Formula; Space group; Case; experimental value; Theory; Remark; Result
IrCo3; P-6m2, No. 187; -2% (0001) biaxial strain; -; revTPSS; -; net spin moment 1.32 Bohr magnetons per atom
In2GeSiO7; Cm, No. 8; +0.8% (100) biaxial strain; -; SevenNet-0 (machine-learned potential); -; "strain-induced change in total energy 0.945 meV atom⁻¹; average of the two in-plane principal stresses (tension taken as positive) 1.458 GPa"
Pb2InNbO6; Amm2, No. 38; -2% (100) biaxial strain; -; PBE; -; atomic volume 14.7 Å^3/atom
PbSb2O6; R-3m, No. 166; -; PbSb2O6 (P-31m): volume = 14.54 Å³/atom (diffraction); MACE-MPA-0 (machine-learned potential); -; atomic volume 13.6 Å^3/atom
Hf2ZrNbO8; Pmm2, No. 25; +0.8% (001) biaxial strain; -; PET-OMat-S (machine-learned potential); -; atomic volume 11.4 Å^3/atom
GaAl3N4; Pm, No. 6; under uniaxial strain of -3% in the [100] direction; GaAl3N4 (alloy, P63mc): band gap = 5.2 eV (film, doped, 295 K, photoluminescence); r2SCAN+rVV10; -; calculated minimum direct band gap 3.884 eV
Y2AlN3; C2/m, No. 12; -; -; PBE; -; atomic volume 13.2 Å^3/atom
PtAgCu2; C2/m, No. 12; -; -; SevenNet-0 (machine-learned potential); -; atomic volume 14.5 Å^3/atom
Cu2Al2SSe3; C2, No. 5; -; -; PBEsol; -; hole effective mass (harmonic mean over directions) 0.361 m_e
VWCN; P3m1; -; -; PBEsol; -; lowest zone-centre optic mode frequency (negative when imaginary) 248.8 cm-1
Ge3Si; P3m1, No. 156; uniaxial ε_[1-100] = +2.4%, ε⊥ = 0; -; GFN1-xTB (tight binding); doubtful: the gap is so narrow that the bands may be crossed or inverted; calculated minimum direct band gap 0.271 eV
MgZnO2; R3m, No. 160; -1.6% (0001) biaxial strain; Mg0.5Zn0.5O (alloy): band gap = 4.5 eV (film, metastable solid solution); HSE06@PBE; -; calculated VBM–CBM gap 3.38 eV
HgHfNSb; P3m1, No. 156; -; -; PET-MAD-S 1.6 (machine-learned potential); -; formation enthalpy 0.15 eV atom⁻¹
β-quartz SiO2; -; -; SiO2 (amorphous, vitreous): formation enthalpy = -903.49 kJ/mol (298 K); r2SCAN; doubtful: it includes the strain energy of another functional's geometry; formation enthalpy -3.04 eV atom⁻¹
chalcopyrite MgSiN2; -; under uniaxial strain of +1% in the [110] direction; -; PBEsol; -; atomic volume 10.6 Å^3/atom
SnSi4Ge5; I-4m2, No. 119; -; -; GFN1-xTB (tight binding); -; lowest zone-centre optic mode frequency (negative when imaginary) 38.38 cm-1
LaNi2Ge2; I4/mmm; -1% uniaxial strain along [001]; -; PBEsol; -; "density of electronic states g(E) within roughly 0.2 eV on either side of the Fermi level 0.773 states/eV per atom; strain-induced change in total energy 0.403 meV atom⁻¹; σ_uniaxial (tensile > 0) -1.030 GPa"
Y2HfSiO7; Cm, No. 8; under uniaxial strain of -0.5% in the [001] direction; -; LDA; -; calculated minimum direct band gap 4.736 eV
Sr2PbSnO6; P4/mmm, No. 123; -; -; PW91; -; formation enthalpy -1.89 eV atom⁻¹
HfZr3S8; C2/c; -; -; MACE-MPA-0+D3(BJ) (machine-learned potential); -; "shear modulus (VRH average) 36.31 GPa; VRH-averaged elastic modulus E 95.30 GPa"
W3NbGeSi7; Imm2, No. 44; -; -; r2SCAN; doubtful: it includes the strain energy of another functional's geometry; formation enthalpy -0.28 eV atom⁻¹
SrCu2Sb2; P4/nmm; +1% biaxial strain in the (001) plane; -; revTPSS; -; density of electronic states g(E) within roughly 0.2 eV on either side of the Fermi level 0.316 states/eV per atom
B2 CoTi; Pm-3m, No. 221; -; Debye temperature = 400 K (from elastic constants, quoted from Siethoff); PBE; -; Debye temperature from elastic constants 452.4 K
CdZnTe2; R3m, No. 160; -2% (0001) biaxial strain; -; bond-order (force field); without LO-TO splitting; ω_max(Γ) 233 cm-1
Ba2Co2OS2F2; I4/mmm, No. 139; -; -; PET-OMat-S (machine-learned potential); -; "shear modulus (VRH average) 33.10 GPa; VRH-averaged elastic modulus E 85.17 GPa; elastic stiffness constant C11 121.8 GPa; elastic stiffness constant C12 63.80 GPa; elastic stiffness constant C13 39.91 GPa; elastic stiffness constant C33 86.08 GPa"
L10 PdZn; P4/mmm; -; volume = 14.06 Å³/atom (diffraction); PBE; -; atomic volume 14.4 Å^3/atom
TaC; P63/mmc; -; -; PBEsol; -; lowest zone-centre optic mode frequency (negative when imaginary) 175.8 cm-1
TaSi; Cmmm, No. 65; -; -; PET-MAD-S 1.6 (machine-learned potential); -; incompressibility 169 GPa
Al5BAs6; P3m1, No. 156; -; -; PBEsol; -; incompressibility 76 GPa
Sr2BiTaO6; R-3; +2% biaxial strain in the (0001) plane; -; PET-OMAD-S+D3(BJ) (machine-learned potential); -; "strain-induced change in total energy 10.37 meV atom⁻¹; average of the two in-plane principal stresses (tension taken as positive) 5.681 GPa"
Ga3Al4P2As5; Cm; -3% biaxial strain in the (010) plane; -; GFN1-xTB (tight binding); -; "strain-induced change in total energy 15.85 meV atom⁻¹; average of the two in-plane principal stresses (tension taken as positive) -3.828 GPa"
Si2GeSn; P-4m2, No. 115; -1.5% (001) biaxial strain; -; LDA; -; atomic volume 23.4 Å^3/atom